Simulation summary

Sb2SeTe2 (Pm), sheet, 2 layers by HSE06@PBE → calculated bandgap energy 0.59 eV [experimental value: bulk Sb2SeTe2 (alloy, R-3m): band gap = 0.24 eV (300 K, infrared transmission)]
Al3BP4 (P-43m) by hybrid DFT (HSE06) → calculated bandgap energy 1.90 eV
wolframite indium tantalate (0 1 0) (P2/c, monoclinic), 5.8 Å thick by HSE06@PBE → calculated bandgap energy 4.57 eV
YTaO4 (I-4m2), (100) surface, 4.0 Å film by revPBE → calculated bandgap energy 4.34 eV [experimental value: bulk YTaO4 (phase not stated): optical gap = 5.0 eV (luminescence excitation spectrum)]
SnGeS2 (Pmc21, orthorhombic), 2D form, 3-layer slab by HSE06@PBE → calculated bandgap energy 1.41 eV
Ge6Te5S, 2D form by DFT (LDA) → calculated bandgap energy 0.74 eV
AlSb (F-43m), (110) surface, 8.8 Å film by hybrid DFT (HSE06) → calculated bandgap energy 1.42 eV [experimental value: bulk AlSb (zincblende, F-43m): band gap = 1.6 eV (0 K)]
TiSe2, sheet by GFN1-xTB (tight binding) → calculated bandgap energy 0.38 eV
TlInHf2O6 (Amm2, orthorhombic) by PBE0@PBE → calculated bandgap energy 4.52 eV
Al3PN2 (1 1 0) (Cmc21, orthorhombic), 10.1 Å thick by PBE+D3(BJ) → calculated bandgap energy 2.20 eV
InGaSSe (R3m, rhombohedral), 2D form, 3-layer slab by rSCAN → calculated bandgap energy 1.32 eV
2H-PbI2 (P-3m1), sheet, 1 layer by rVV10 → calculated bandgap energy 2.44 eV [experimental value: bulk PbI2 (hexagonal, P-3m1): band gap = 2.3 eV (300 K, direct)]
2H-tungsten disulfide, 2D form, layer count 1 by LDA (VWN) → calculated bandgap energy 1.82 eV [experimental value: WS2 (P63/mmc): optical gap = 2.09 eV (film, 1 layer, 0 K, A exciton in transmission)]
Ge2SiN4 (P21/m, monoclinic) by DFT (PBEsol) → calculated bandgap energy 2.59 eV
indium arsenide (InAs), slab cut parallel to the (110) plane, around 9 Å in thickness by DFT (PBEsol) → calculated bandgap energy 0.84 eV
Ru3Pt (Pm-3m, cubic) by DFT (PBEsol) → calculated bandgap energy 0.00 eV
Pd3PtAs8 (R-3, rhombohedral) by DFT (PBEsol) → calculated bandgap energy 0.00 eV
beta-beryllium oxide (0 0 1), 9.4 Å thick by HSEsol → calculated bandgap energy 7.00 eV [experimental value: bulk BeO (P63mc): band gap = 10.6 eV]
hafnium titanate (HfTiO4) (I41/a, tetragonal) by hybrid DFT (HSE06) → calculated bandgap energy 4.86 eV [experimental value: HfTiO4 (orthorhombic, Pbcn): optical gap = 3.42 eV (film, annealed, indirect allowed transition, XPS Hf:Ti 0.38:0.62, optical absorption)]
AuCu3O2 (0001) (R-3m, rhombohedral), 8.7 Å thick by DFT (PBEsol) → calculated bandgap energy 0.30 eV
RhIrO4 (0 1 0) (Cmmm, orthorhombic), 6.4 Å thick by DFT (PBE) → calculated bandgap energy 0.00 eV
disilicon dinitride oxide (Si2N2O), slab cut parallel to the (110) plane, around 9 Å in thickness by LAK → calculated bandgap energy 4.31 eV
Ta2TiC3 (0 0 1) (Immm, orthorhombic), 14.0 Å thick by DFT (PBEsol) → calculated bandgap energy 0.00 eV
dhcp silver (0001), 4.7 Å thick by PBE+D2 → calculated bandgap energy 0.00 eV [experimental value: bulk Ag (Fm-3m): band gap = 0 eV (a metal, no gap)]